DFT results

At the HSE06+D3(BJ) level, BiFO (space group R-3m) shows a computed smallest direct gap of 4.218 eV. As measured, BiFO (P4/nmm) has a band gap of 3.64 eV (optical gap).
According to LDA, ZnSnO3 (space group R32) has an elastic constant C13 of 126.1 GPa, an elastic constant C33 of 254.2 GPa, an elastic constant C44 of 60.70 GPa, a Poisson's ratio (Hill average) of 0.348, a longitudinal speed of sound in a polycrystal of 6.266 km/s and a transverse speed of sound in a polycrystal of 3.022 km/s.